Calculated properties

crystal; space group; system; method; result; measured
MgCoTe3; P21, no. 4; -; r2SCAN+rVV10; "mass density 5.72 g/cm^3; energy above the convex hull of competing phases 113 meV atom⁻¹; cohesion energy 3.28 eV atom⁻¹; D(EF) 0.18 per eV per atom"; -
Sr3Tc4O12; Im-3m, no. 229; element: Na; the filling of voids (the only filling that fitted); sodium atoms accommodated per host formula unit 1; -
Fe3Co2Ni; P4/mmm; -; r2SCAN; mean atomic volume 11.4 Å³ per atom; -
CuOs2O6; Immm; -; r2SCAN+U; net magnetization 0.00 μ_B/atom; -
LiAlCr4O6; C222, no. 21; -; r2SCAN+U; mean atomic volume 11.1 Å³ per atom; -
La2WO5; P42/m, no. 84; -; r2SCAN; net magnetization 0.00 μ_B/atom; -
MnAlZrO5; P21/c, no. 14; -; r2SCAN+U; E_form -3.07 eV atom⁻¹; -
Na4(OCN)I3; Pnma, no. 62; -; r2SCAN; "mass density 3.28 g/cm^3; cohesion energy 3.61 eV atom⁻¹"; -
BaYNiO4; P21/m; -; r2SCAN+U; mean atomic volume 13.2 Å³ per atom; -
BaAu2GeS4; Pban; -; r2SCAN; mean atomic volume 26.6 Å³ per atom; -
Ag3AlP2; P63/mmc, no. 194; -; r2SCAN+rVV10; calculated band gap 0.00 eV; -
YFeOs; P4122, no. 91; -; r2SCAN; "mass density 10.68 g/cm^3; energy above the convex hull of competing phases -39 meV atom⁻¹; cohesion energy 5.88 eV atom⁻¹; D(EF) 0.54 per eV per atom"; -
Cr(BF4)F; C2/c, no. 15; -; r2SCAN+U; K0 13 GPa; -
FeBe4Ge; F-43m, no. 216; -; r2SCAN; "G 107 GPa; Young modulus 262 GPa"; -
Ni4Sb3Te2; P63/mmc, no. 194; -; derived from a Pourbaix diagram (r2SCAN, with tabulated energies of ions and oxides); highest energy above the Pourbaix hull per Ni atom at pH 14 for potentials from −0.2 to 0.2 V 0.12 eV; -
As2O3; Cc, no. 9; -; HSE06+D3; E_form -1.18 eV atom⁻¹; As2O3 (monoclinic, P21/c): formation enthalpy = -1.36 eV/atom (298 K)